Calculated properties

Q: What does DFT-PBEsol give for trigonal MoN₄TaW₂ (space group P3m1) (-1.2% biaxial strain in the (0001) plane)?
A: The strain normal to the (0001) plane is 1.062 %.

Q: What does DFT-PBE give for tetragonal ClDyO₄Y₂ (space group P4/mmm)?
A: The lattice constant a is 3.917 Å, the lattice constant c is 9.011 Å, the density is 5.282 g/cm³ and the mean distance to the nearest neighbour is 2.362 Å.

Q: What does DFT-PBE give for trigonal LiNaO₄Ta₂ (space group P3̄m1) (+1.6% biaxial strain in the (0001) plane)?
A: The energy relative to the unstrained cell is 8.024 meV/atom and the mean in-plane stress, positive in tension is 7.638 GPa.

Task: estimate the DFT-PBEsol result for cubic GaMgNi₂ (space group Fm3̄m).
Answer: density 7.045 g/cm³, mean distance to the nearest neighbour 2.529 Å, lattice constant a 5.841 Å and mean distance from the Ga site to its 8 nearest neighbours 2.529 Å

Q: What does PBE0 give for trigonal GeSi (space group P3m1)?
A: The calculated smallest direct gap is 1.637 eV.

Task: estimate the DFT-PBE result for orthorhombic In₂NPSr₄ (space group Amm2) (+2% uniaxial strain along [100]).
Answer: energy relative to the unstrained cell 1.920 meV/atom and uniaxial stress, positive in tension 1.015 GPa

Q: What does BLYP give for hexagonal Ga₂Y (space group P6/mmm)?
A: The density of states at the Fermi level is 0.417 states/eV per atom and the mean Fermi velocity is 5.985 10⁵ m/s.

Task: estimate the PW91 result for monoclinic CdMgO₄Pb₂ (space group Pm) (+5.4% shear strain between [001] and [010]).
Answer: electron effective mass 0.60 electron masses

Task: estimate the DFT-PBE result for Sc5AlN6 (space group C2/m) (-0.8% biaxial strain in the (001) plane).
Answer: lattice constant a 16.18 Å, lattice constant b 3.119 Å, lattice constant c 5.479 Å, density 4.263 g/cm³, mean distance to the nearest neighbour 2.186 Å and shortest distance from Sc to its first shell of neighbours 2.194 Å

Q: What does DFT (LDA) give for orthorhombic BGaN₂ (space group Pmm2) (at 3 GPa)?
A: The volume is 10 Å³ per atom.

Q: What does GFN1-xTB (tight binding) give for trigonal C₄HfSi₃ (space group P3m1) (at 15 GPa)?
A: The volume is 12 Å³ per atom.

Task: estimate the DFT-PBEsol result for monoclinic AlGa (space group C2/m) (+3% biaxial strain in the (001) plane, other dimensions held).
Answer: mean Fermi velocity 12.94 10⁵ m/s, energy relative to the unstrained cell 14.45 meV/atom and mean in-plane stress, positive in tension 4.168 GPa

Q: What does revTPSS give for rhombohedral F₄NaY (space group R3̄m)?
A: The electron effective mass is 0.56 electron masses.

Task: estimate the DFT-PBEsol result for orthorhombic FeLiO₄Sb (space group Pnma) (remark: not the ground state).
Answer: volume 12 Å³ per atom

Task: estimate the rSCAN result for monoclinic In₂N₄ScY (space group C2) (remark: doubtful: it includes the strain energy of another functional's geometry).
Answer: formation energy -1.0 eV per atom

Task: estimate the MACE-MPA-0+D3(BJ) (machine-learned potential) result for trigonal Mo₂S₃Se (space group P3m1) (+3% uniaxial strain along [1-100]).
Answer: lowest optical phonon at the zone centre (negative if imaginary) 22.04 cm⁻¹

Task: estimate the DFT-PBEsol result for rhombohedral PbSeSnTe (space group R3m) (-3.6% biaxial strain in the (0001) plane).
Answer: strain normal to the (0001) plane 3.937 %

Task: estimate the DFT-PBE result for triclinic Cs₂SiTe₄ (space group P1̄).
Answer: formation energy -0.7 eV per atom

Task: estimate the DFT-PBEsol result for cubic Ba₂MnO₆Ti (space group Fm3̄m) (remark: not the ground state).
Answer: volume 12 Å³ per atom

Q: What does AM05 give for cubic AuPt₃ (space group Pm3̄m)?
A: The formation energy is 0.1 eV per atom.

Task: estimate the MACE-MPA-0 (machine-learned potential) result for monoclinic Ge₂Pt₅RuSi (space group Pm).
Answer: formation energy -0.4 eV per atom

Q: What does PBE+U give for Ba2VOF6 (space group Cc)?
A: The formation energy is -3.7 eV per atom.

Q: What does DFT-PBE give for InAlSe3 (space group R-3c)?
A: The formation energy is -0.5 eV per atom.

Task: estimate the SevenNet-0 (machine-learned potential) result for rhombohedral CNb₂Si (space group R3̄m).
Answer: formation energy -0.6 eV per atom

Q: What does DFT-PBE give for CaF2 (space group Fm-3m)?
A: The volume is 14 Å³ per atom.
In the lab, it shows a volume of 13.58 Å³/atom (diffraction).

Q: What does DFT-PBE give for monoclinic O₆Si₂Ti (space group C2) (-0.75% biaxial strain in the (001) plane)?
A: The lattice constant a is 9.402 Å, the lattice constant b is 5.015 Å, the lattice constant c is 5.777 Å, the density is 2.439 g/cm³, the mean distance to the nearest neighbour is 1.652 Å and the shortest distance from Ti to its first shell of neighbours is 1.813 Å.

Task: estimate the TPSS result for orthorhombic Pb₄S₂SeTe (space group Cmmm) (remark: doubtful: it includes the strain energy of another functional's geometry).
Answer: formation energy -0.5 eV per atom

Q: What does HSEsol give for Ge2Sc2Te5 (space group P-3m1) (+3% uniaxial strain along [1-100], other dimensions held)?
A: The calculated band gap is 1.1 eV.

Q: What does RPBE give for W?
A: The bulk modulus is 295 GPa.
When it is measured, the bulk modulus is 308 GPa (bcc).

Q: What does DFT-PBEsol give for rhombohedral BiHf₂NaO₆ (space group R3) (on the lattice of NaBiTi2O6)?
A: The electron effective mass is 0.53 electron masses.

Q: What does DFT-PBEsol give for tetragonal CdHgS₂ (space group P4̄m2) (-2% uniaxial strain along [110])?
A: The energy relative to the unstrained cell is 0.804 meV/atom and the uniaxial stress, positive in tension is -0.488 GPa.

Task: estimate the DFT-PBE result for rhombohedral CdCl₆Pt (space group R3̄).
Answer: elastic constant C33 67.60 GPa, elastic constant C44 17.19 GPa, Poisson's ratio (Hill average) 0.318, longitudinal speed of sound in a polycrystal 3.518 km/s, transverse speed of sound in a polycrystal 1.817 km/s and elastic Debye temperature 212.8 K